First-principles data

Task: estimate the HSE06+D3(BJ) result for a Va_{I}⁰ center (site 3 of 4) in BiI (No. 2) (32-atom cell).
Answer: calculated width of the largest electronic gap close to EF 0.714 eV, calculated E_gap (HOMO-LUMO) 0.714 eV, net spin magnetization integrated over the cell 1 μB and maximum site-projected spin moment 0.411 μB
Measurements on BiI (C2/m) find a band gap of 0.17 eV (roughly, a direct gap, at 80 K, by angle-resolved photoemission, on a single crystal).

Task: estimate the HSE06 result for an Al_{Si} center in a sheet of SiTe₂ (1 in 8).
Answer: calculated width of the largest electronic gap close to EF 1.890 eV and calculated E_gap (HOMO-LUMO) 0.000 eV

Q: What does LDA give for a Te_{Se} center (site 3 of 4) in In₂Cu₂Hf₃Se₈ (No. 2) (1 in 16)?
A: The calculated width of the largest electronic gap close to EF is 0.298 eV and the calculated E_gap (HOMO-LUMO) is 0.298 eV.

Q: What does LDA give for Tl substituting for Pb (site 1 of 2) in Pb3O4 (Pbam) (8.33% Tl)?
A: The calculated width of the largest electronic gap close to EF is 0.803 eV and the calculated E_gap (HOMO-LUMO) is 0.000 eV.
When undoped Pb3O4 (P42/mbc) is measured, the band gap is 2.1 eV (powder, optical).

Q: What does HSE06+D3(BJ) give for a Br_{O} center (site 1 of 2) in Sn₃O₄ (No. 14) (1 in 16)?
A: The calculated width of the largest electronic gap close to EF is 1.634 eV and the calculated E_gap (HOMO-LUMO) is 0.000 eV.
Experimentally, Sn3O4 (P21/c) has a band gap of 2.46 eV (powder, nanostructure, UV-vis diffuse reflectance).

Q: What does HSEsol give for kesterite Cu₂ZnGeS₄?
A: The calculated width of the largest electronic gap close to EF is 2.032 eV and the calculated E_gap (HOMO-LUMO) is 2.032 eV.
In the lab, Cu2ZnGeS4 (I-4) shows a band gap of 2.07 eV (300 K, optical transmission).

Q: What does DD-RSH-CAM give for a Se_{O} center (site 2 of 3) in brownmillerite Ba₂In₂O₅ (1 in 20)?
A: The calculated width of the largest electronic gap close to EF is 3.015 eV and the calculated E_gap (HOMO-LUMO) is 3.015 eV.
Experimentally, Ba2In2O5 (Ima2) has an optical gap of 2.94 eV (at an unstated temperature, by diffuse reflectance spectroscopy, on a polycrystal).

Q: What does PBEsol give for U₄Si₂Ge₂O₁₅N (No. 1)?
A: The calculated width of the largest electronic gap close to EF is 1.777 eV and the calculated E_gap (HOMO-LUMO) is 0.000 eV.

Q: What does HSE06 give for a Cdᵢ⁰ center in Cd₆S₅Se (No. 10) (48-atom cell)?
A: The calculated width of the largest electronic gap close to EF is 0.861 eV and the calculated E_gap (HOMO-LUMO) is 0.000 eV.

Q: What does HSE06 give for a Va_{S}⁰ center (next to 2 Cd and 2 Zn) in Cd₂ZnS₂Se (No. 146) (48-atom cell)?
A: The calculated width of the largest electronic gap close to EF is 1.958 eV and the calculated E_gap (HOMO-LUMO) is 1.958 eV.

Q: What does DSH give for a Sb_{Bi} center (site 2 of 2) in SrPdBi₂O₆ (No. 146) (1 in 8) (remark: doubtful: the cells may differ in a second way, such as a distortion that only some of them made, so their differences needn't come from the stated change)?
A: The calculated width of the largest electronic gap close to EF is 2.343 eV and the calculated E_gap (HOMO-LUMO) is 2.343 eV.

Q: What does HSE06 give for a Te_{S}⁰ center (next to 2 Cd and 2 Hg) in CdHgSTe (No. 6) (24-atom cell)?
A: The calculated width of the largest electronic gap close to EF is 0.528 eV and the calculated E_gap (HOMO-LUMO) is 0.528 eV.

Task: estimate the PBEsol+D3(BJ) result for a Pb_{In} center (6-fold site) in In₂Ga₂S₃Te (No. 6) (1 in 8).
Answer: calculated width of the largest electronic gap close to EF 0.353 eV and calculated E_gap (HOMO-LUMO) 0.000 eV

Q: What does HSE06 give for a Zn_{Cd}⁰ center in CdZn₃Se₄ (No. 160) (32-atom cell)?
A: The calculated width of the largest electronic gap close to EF is 1.994 eV and the calculated E_gap (HOMO-LUMO) is 1.994 eV.
Experiment gives CdZn3Se4 (alloy, F-43m) a band gap of 2.46 eV (film, 15 K, photoluminescence).

Q: What does HISS give for a neutral O vacancy (site 2 of 6) in ScZn3AlO6 (R3m) (33-atom cell)?
A: The calculated width of the largest electronic gap close to EF is 4.229 eV and the calculated E_gap (HOMO-LUMO) is 4.229 eV.

Task: estimate the r2SCAN result for Bi substituting for Sb in Ga4GeSb2Se (I-42m) (1 in 10).
Answer: calculated width of the largest electronic gap close to EF 0.241 eV and calculated E_gap (HOMO-LUMO) 0.241 eV

Q: What does HSE06 give for Se substituting for O (site 1 of 3) in thortveitite-type Ca2As2O7 (C2/m) (1 in 21) (remark: doubtful: the cell's symmetry or starting geometry may have kept it from a lower structure)?
A: The calculated width of the largest electronic gap close to EF is 3.200 eV and the calculated E_gap (HOMO-LUMO) is 3.200 eV.

Q: What does HSE06 give for a Si_{Ge} center in Sr₃GeO (No. 74) (1 in 8)?
A: The calculated width of the largest electronic gap close to EF is 0.644 eV and the calculated E_gap (HOMO-LUMO) is 0.644 eV.

Task: estimate the HSE06 result for a Pt_{Li} center (site 1 of 2) in Li₂MgMnF₆ (No. 146) (1 in 8) (remark: doubtful).
Answer: calculated width of the largest electronic gap close to EF 2.523 eV

Task: estimate the rVV10 result for As₂Se₃ (No. 12).
Answer: calculated width of the largest electronic gap close to EF 0.446 eV and calculated E_gap (HOMO-LUMO) 0.446 eV
In the lab, As2Se3 (amorphous) shows an optical gap of 1.76 eV (298 K, Tauc gap).

Task: estimate the HSE06 result for Ga5AlP6 (P-4m2).
Answer: calculated width of the largest electronic gap close to EF 2.254 eV and calculated E_gap (HOMO-LUMO) 2.254 eV

Task: estimate the EV93 result for zinc blende GaP (No. 216).
Answer: calculated width of the largest electronic gap close to EF 2.051 eV and calculated E_gap (HOMO-LUMO) 2.051 eV
Experimentally, it has a band gap of 2.2 eV (p-type).

Q: What does optB88-vdW give for a Cd_{Ga} center (next to 3 As and 1 P) in Ga₂Al₅P₅As₂ (No. 8) (25% Cd)?
A: The calculated width of the largest electronic gap close to EF is 1.098 eV and the calculated E_gap (HOMO-LUMO) is 0.000 eV.

Task: estimate the GW (G₀W₀@PBEsol) result for a Hg_{Cd} center in Ag₂CdO₄ (No. 15) (1 in 4).
Answer: calculated width of the largest electronic gap close to EF 1.648 eV and calculated E_gap (HOMO-LUMO) 1.648 eV

Q: What does SCAN+rVV10 give for chalcopyrite AgInS2 (I-42d)?
A: The calculated width of the largest electronic gap close to EF is 0.708 eV and the calculated E_gap (HOMO-LUMO) is 0.708 eV.
In experiments on AgInS2 (I-42d), the band gap is 1.9 eV (chalcopyrite, 298 K, low-temperature form).

Q: What does HSE06 give for a Te_{S} center (site 4 of 6) in a sheet of Sb₃AsS₆ (1 in 18) (remark: doubtful: the cell isn't fully relaxed)?
A: The calculated width of the largest electronic gap close to EF is 2.169 eV and the calculated E_gap (HOMO-LUMO) is 2.169 eV.

Q: What does HSE06 give for CaMn₂Bi₂ (No. 164)?
A: The calculated width of the largest electronic gap close to EF is 0.989 eV, the calculated E_gap (HOMO-LUMO) is 0.989 eV and the maximum site-projected spin moment is 4.639 μB.
As measured, CaMn2Bi2 (P-3m1) has an ordered moment of 3.85 μB (trigonal CaAl2Si2-type, for Mn, neutron diffraction).

Task: estimate the TASK result for K₃Ir₂O₆ (No. 148).
Answer: calculated width of the largest electronic gap close to EF 0.299 eV and calculated E_gap (HOMO-LUMO) 0.070 eV

Task: estimate the PBEsol result for Ca₂AsI (No. 156).
Answer: calculated width of the largest electronic gap close to EF 1.829 eV and calculated E_gap (HOMO-LUMO) 1.829 eV

Task: estimate the HSE06 result for In₃AlSb₄ (No. 160).
Answer: calculated width of the largest electronic gap close to EF 0.663 eV and calculated E_gap (HOMO-LUMO) 0.663 eV

Q: What does WC give for YSc₄CuS₈ (No. 160)?
A: The calculated width of the largest electronic gap close to EF is 1.050 eV and the calculated E_gap (HOMO-LUMO) is 1.050 eV.

Task: estimate the r2SCAN+rVV10 result for a Cd_{Ag} center in KAgC₂ (No. 123) (1 in 8).
Answer: calculated width of the largest electronic gap close to EF 2.188 eV and calculated E_gap (HOMO-LUMO) 0.000 eV